Calculated properties

Calculations on orthorhombic CHfNW in Pmn2₁ with revPBE yield a calculated band gap of 0.00 eV.

Calculations on monoclinic GePdPt₃Si₃ in Pm (external pressure of 5 GPa) with DFT (PBEsol) yield a density of states within about 0.2 eV of the Fermi level of 0.242 states/eV per atom.

Calculations on CdTe (external pressure of 4 GPa) with DFT (PBEsol) yield a lattice constant a of 6.323 Å, a density of 6.306 g/cm³, a mean distance to the nearest neighbour of 2.738 Å, a shortest distance from Te to its first shell of neighbours of 2.738 Å, a longest distance from Te to its first shell of neighbours of 2.738 Å and a change in volume of -7.642 %. As measured, CdTe (F-43m) at ambient pressure has a = 6.481 Å. As measured, CdTe (cubic, F-43m) at ambient pressure has a density of 5.85 g/cm³.

Calculations on Ti2AgAl5 in P2 with EAM (force field) yield a lowest optical phonon at the zone centre (negative if imaginary) of 72.28 cm⁻¹.